1. tetragonal Cd2P4SiSn (space group I-4): r2SCAN volume 23.3 Å^3/atom
2. orthorhombic Bi2MoO6 (space group Cmce): r2SCAN+rVV10 volume 13.2 Å^3/atom [measured: Bi2MoO6 (Pca21): volume = 13.59 Å³/atom (diffraction)]
3. Pd16N (space group Im-3m), no spin: r2SCAN volume 14.6 Å^3/atom
4. orthorhombic AsScTe4 (space group Pmn21), non-spin-polarized: rev-vdW-DF2 volume 31.1 Å^3/atom
5. triclinic In31S32TcTe16 (space group P1): r2SCAN+rVV10 volume 30.9 Å^3/atom
6. monoclinic O32OsSc8V7 (space group C2): r2SCAN volume 10.4 Å^3/atom
7. α-titanium, non-spin-polarized: r2SCAN volume 17.3 Å^3/atom [measured: Ti (P63/mmc): volume = 17.66 Å³/atom (diffraction)]
8. tetragonal AsNi6Si (space group P4/mmm): r2SCAN volume 10.8 Å^3/atom
9. monoclinic NPt48Re12Rh6 (space group C2/m), non-spin-polarized: r2SCAN volume 14.9 Å^3/atom
10. orthorhombic AlP3Si (space group Pnma): r2SCAN volume 17.8 Å^3/atom [measured: volume = 17.61 Å³/atom (diffraction)]
11. monoclinic BaBi2 (space group P21/m): r2SCAN+rVV10 volume 37.5 Å^3/atom
12. tetragonal Li2SnTe4Zn (space group I-42m): r2SCAN+rVV10 volume 30.6 Å^3/atom